DFT results

Q: What does r2SCAN meta-GGA give for ZrNbWPd (Immm, no. 71) (uniaxial strain ∥ [010]: -1%)?
A: The lattice constant a is 3.427 Å, the lattice constant b is 4.475 Å, the lattice constant c is 18.04 Å, the density is 11.39 g/cm³, the mean distance to the nearest neighbour is 2.803 Å and the shortest distance from Pd to its first shell of neighbours is 2.792 Å.

Q: What does HSE06 hybrid DFT give for SrZn4S5 (C2/m)?
A: The computed smallest direct gap is 2.189 eV.

Q: What does HSE06 hybrid DFT give for RhPt<sub>2</sub>Ga<sub>2</sub> (P-3m1, no. 164)?
A: The elastic constant C33 is 286.9 GPa, the elastic constant C44 is 66.52 GPa, the Poisson's ratio (Hill average) is 0.332, the longitudinal speed of sound in a polycrystal is 4.524 km/s, the transverse speed of sound in a polycrystal is 2.268 km/s and the elastic Debye temperature is 304.6 K.

Q: What does r²SCAN+D4 give for NaH<sub>3</sub>N<sub>3</sub>C<sub>3</sub>O<sub>3</sub>Cl (R3m, no. 160) (-2.25% isotropic strain within the (0001) plane)?
A: The static dielectric constant is 4.0.

Task: estimate the HSE06 hybrid DFT result for rutile GeO2 (P42/mnm) (-1% biaxial strain in the (110) plane).
Answer: computed smallest direct gap 3.970 eV
As measured, unstrained GeO2 (rutile, P42/mnm) has a band gap of 4.68 eV (10 K, optical absorption).

Q: What does r2SCAN meta-GGA give for Rb<sub>2</sub>SrO<sub>2</sub> (P-3m1, no. 164)?
A: The lowest optical phonon at the zone centre (negative if imaginary) is 61.10 cm⁻¹.

Q: What does rev-vdW-DF2 give for Au<sub>3</sub>InSb<sub>2</sub> (I4/mmm, no. 139) (remark: without LO-TO splitting)?
A: The highest zone-center phonon is 138 cm⁻¹.

Task: estimate the DFT (PBEsol) result for BaYAuTe3 (P21/m) (remark: doubtful: the gap is so narrow that the bands may be inverted).
Answer: hole mass (harmonic mean over directions) 0.325 m_e

Q: What does DFT-LDA give for carbon (C) (Fd-3m, no. 227) (uniaxial strain ∥ [111]: +2.4%)?
A: The static dielectric constant is 5.8.
As measured, unstrained C (diamond, Fd-3m) has a static permittivity of 5.7 (dc).

Q: What does revPBE0 give for Ag<sub>2</sub>ZnSiO<sub>4</sub> (Pc, no. 7)?
A: The computed band gap is 3.02 eV.

Task: estimate the DFT (PBEsol) result for InAl2PAs2 (Cm).
Answer: computed band gap 1.21 eV

Task: estimate the DFT (PBEsol) result for LaSc<sub>2</sub>In<sub>3</sub> (P4/mmm, no. 123) (in the unit cell of LaY<sub>2</sub>In<sub>3</sub>).
Answer: density of states within about 0.2 eV of the Fermi level 0.727 states/eV per atom